AlGeAsO6 in Pc | G0W0 with spin-orbit coupling | calculated band gap: 4.3 eV
Ba3SiO in Pnma | HSE06 | calculated band gap: 0.6 eV [experimental value: band gap = 0.62 eV (orthorhombic inverse perovskite, ceramic, 300 K, diffuse reflectance)]
Pt2NiTh3 in Cmcm, #63 | r²SCAN | calculated band gap: 0.0 eV
SnBe4BaO7 in P63mc, #186 | HSE06 | calculated band gap: 6.2 eV